Calculated properties

According to PBEsol, Al3P2As [P3m1] (remark: without LO-TO splitting) has a highest Γ-point phonon frequency of 439 cm-1.
Experimentally, KHgCl3 (phase not stated) has a formation enthalpy of -671.1 kJ/mol, or -1.391 eV/atom. At the TPSS level, KHgCl$_3$ [Pm$\bar{3}$m] (remark: doubtful: it includes the strain energy of another functional's geometry) shows an E$_f$ of -1.1 eV/atom.
According to PBE, cubic caesium tin iodide has a G$_{VRH}$ of 7.23 GPa, an isotropic Young's modulus in the Voigt–Reuss–Hill (VRH) scheme of 18.74 GPa, an elastic stiffness coefficient c$_{11}$ of 36.02 GPa, an elastic stiffness coefficient c$_{12}$ of 5.05 GPa and an elastic stiffness coefficient c$_{44}$ of 4.09 GPa.
At the WC level, HfGeO4 [I41/a] (-1.5% uniaxial strain along [100]) shows a calculated minimum direct band gap of 4.042 eV.
According to PBE+D3, In3GaAl2N6 [P3m1] (P3m1 order with 0% unlike pairs) (remark: doubtful: it includes the strain energy of another functional's geometry) has a relative energy vs. the P3m1 ordering with 25% heteroatomic pairs of -1.842 meV atom⁻¹.
At the SevenNet-0 (machine-learned potential) level, Cs2Se [Pnma] (started as P21/c) shows an average volume per atom of 47 Å3/atom.
At the r²SCAN level, TaMoC$_2$ [C2/m] shows an avg. NN distance at the Mo site (6 neighbors) of 2.217 angstrom.
Experimentally, unstrained CaGe2O5 (P-1) has a volume of 11.35 Å³/atom (diffraction). According to PET-OMAD-S+D3(BJ) (machine-learned potential), CaGe2O5 [P-1] (-1.5% uniaxial strain along [010]) has an average volume per atom of 11 Å3/atom.